{"compound": "BaCu2SnS4 (copper barium tin sulfide)", "space_group": "C2", "method": "HSE06", "ε_inf": 5.62, "refr. index": 2.37, "optical anisotropy Δn": 0.374, "normal-incidence reflectivity from ε∞": 0.165, "electronic polarizability [Å³ per formula unit]": 28.0, "measured": "BaCu2SnS4 (trigonal P31): electronic permittivity 4.8 (film, spectroscopic ellipsometry)"}
{"compound": "CaSnSiO5", "space_group": "C2/c", "method": "r2SCAN", "first-neighbor distance r(Si–O) [Å]": 1.64, "first-neighbor distance r(Sn–O) [Å]": 1.96, "first-neighbor distance r(Ca–O) [Å]": 2.22}